{"compound": "Fe7Pt", "space_group": "Im-3m", "method": "HSE06 hybrid DFT", "atomic volume [A^3/atom]": 12.7}
{"compound": "TiMoCSi", "space_group": "Pmm2", "method": "PET-MAD-S 1.6 (machine-learned potential)", "Hill shear modulus [GPa]": 81.03, "aggregate Young's modulus Y (VRH) [GPa]": 211.8, "ν_VRH": 0.307, "polycrystalline longitudinal sound velocity [km s⁻¹]": 7.096, "transverse acoustic velocity vT in polycrystalline form [km s⁻¹]": 3.747, "elastic-constant Debye temperature TD [K]": 527.3}
{"compound": "As2 In3 P1", "space_group": "Pmm2, No. 25", "method": "SCAN0", "computed minimum direct band gap [eV]": 1.335, "expt.": "As2 In3 P1 (alloy, F-43m): band gap = 0.7 eV (0 K, transmission edge and photoluminescence)"}
{"compound": "Ag1 Ba4 Li3 Sb4", "space_group": "Imm2, No. 44", "method": "DFT (PBEsol)", "remark": "doubtful", "average electron effective mass [m_0]": 0.31}
{"compound": "Ba2 Lu1 O6 P1", "space_group": "Fm-3m, No. 225", "method": "r2SCAN meta-GGA", "formation energy per atom [eV/atom]": -3.02}
{"compound": "Al2TaAsO8", "space_group": "Cmmm", "method": "HISS", "computed minimum direct band gap [eV]": 4.100, "harmonic mean of the directional hole effective masses [m_0]": 1.496, "Hill shear modulus [GPa]": 155.8, "aggregate Young's modulus Y (VRH) [GPa]": 389.1, "ν_VRH": 0.248, "polycrystalline longitudinal sound velocity [km s⁻¹]": 8.517}
{"compound": "Al1 Br4 Cu1", "space_group": "I-4, No. 82", "method": "r2SCAN meta-GGA", "formation energy per atom [eV/atom]": -1.11}
{"compound": "Cd1 Cu2 Ge1 Se2 Te2", "space_group": "Fmm2, No. 42", "method": "DFT (PBEsol)", "density of states within about 0.4 eV of the Fermi energy [states/eV per atom]": 0.146, "Hill shear modulus [GPa]": 22.20, "aggregate Young's modulus Y (VRH) [GPa]": 59.19, "ν_VRH": 0.333, "polycrystalline longitudinal sound velocity [km s⁻¹]": 3.852, "transverse acoustic velocity vT in polycrystalline form [km s⁻¹]": 1.928}
{"compound": "Al2 Ga1 Zn9", "space_group": "P-1, No. 2", "method": "HISS", "computed bandgap [eV]": 0.00}
{"compound": "F6 Hg1 Mg1 Rb2", "space_group": "Fm-3m, No. 225", "method": "DFT (PBEsol)", "computed bandgap [eV]": 3.02}
{"compound": "ordered Ga0.4Al0.6P", "space_group": "I-4m2, No. 119", "method": "HSE06 hybrid DFT", "computed bandgap [eV]": 2.25}
{"compound": "Ni1 V5", "space_group": "Cmmm, No. 65", "system": "P = 3 GPa", "method": "N12", "density of states within about 0.2 eV of the Fermi energy [states/eV per atom]": 1.261}
{"compound": "In4 N1 P1 Sb2", "space_group": "R3m, No. 160", "method": "r2SCAN meta-GGA", "lowest zone-center optical phonon frequency (negative if imaginary) [cm⁻¹]": 27.48}
{"compound": "Ga2 S2 Se1", "space_group": "Cc, No. 9", "system": "(001)-plane biaxial strain: -3%, cell clamped out of plane", "method": "PET-OMat-S (machine-learned potential)", "remark": "without LO-TO splitting", "top zone-centre optical mode [cm⁻¹]": 383}
{"compound": "Al2 Ge1 Se1", "space_group": "I-42d, No. 122", "system": "(001)-plane biaxial strain: +3%, cell clamped out of plane", "method": "r2SCAN meta-GGA", "remark": "without LO-TO splitting", "top zone-centre optical mode [cm⁻¹]": 371}
{"compound": "Al2 Sr1 Te4", "space_group": "I422, No. 97", "system": "-1.5% (001) biaxial strain", "method": "r2SCAN meta-GGA", "E_strained − E_unstrained [meV per atom]": 2.494, "average of the two in-plane principal stresses (tension taken as positive) [GPa]": -0.813}
{"compound": "SrAuSi3", "space_group": "I4mm", "method": "r2SCAN meta-GGA", "density of states within about 0.2 eV of the Fermi energy [states/eV per atom]": 0.229, "free-carrier plasma energy averaged over all directions [eV]": 5.066, "in-plane Drude plasma frequency [eV]": 5.966, "product of resistivity and electron mean free path, averaged over directions [10⁻¹⁶ Ω m²]": 18.95, "(ρλ)_ab [10⁻¹⁶ Ω m²]": 14.14, "bulk resistivity × MFP, c direction [10⁻¹⁶ Ω m²]": 59.27}
{"compound": "B1 Te1", "space_group": "R-3m, No. 166", "method": "rev-vdW-DF2", "formation energy per atom [eV/atom]": 0.18}
{"compound": "cubic PbTiO3", "space_group": "Pm-3m", "method": "DFT (PBEsol)", "remark": "without LO-TO splitting", "top zone-centre optical mode [cm⁻¹]": 484, "expt.": "PbTiO3 (tetragonal perovskite, P4mm): highest zone-centre phonon = 626.8 cm⁻¹ (ceramic, 300 K, unpolarised Raman)"}
{"compound": "B1 BaO", "system": "+1.2% (001) biaxial strain", "method": "DSH", "computed bandgap [eV]": 4.62, "expt.": "unstrained BaO (Fm-3m): band gap = 4.2 eV (single crystal)"}
{"compound": "Hf1 O6 Si1 Sn2", "space_group": "R3, No. 146", "system": "-2% (0001) biaxial strain", "method": "rVV10", "atomic volume [A^3/atom]": 15.4}
{"compound": "Bi1 In4 P3", "space_group": "Amm2, No. 38", "method": "DFT (PBEsol)", "lowest zone-center optical phonon frequency (negative if imaginary) [cm⁻¹]": 15.33}
{"compound": "Al1 Ga3 N2 P1 Sb1", "space_group": "Cm, No. 8", "method": "PET-OMat-S (machine-learned potential)", "atomic volume [A^3/atom]": 17.3}
{"compound": "Li3 Nb1 O4", "space_group": "I4/mmm, No. 139", "system": "P = 3 GPa", "method": "HISS+SOC", "computed minimum direct band gap [eV]": 3.457}